[r2SCAN meta-GGA] alpha-IrV [Cmmm], under uniaxial strain of +2.4% in the [010] direction: atomic volume = 13.7 A^3/atom [observed: unstrained IrV (Cmmm): volume = 13.67 Å³/atom (diffraction)]
[r2SCAN+D3(BJ)-ATM] ordered Zn0.2Cd0.8S0.4Se0.6 [R3m]: harmonic mean of the directional hole effective masses = 0.315 m_e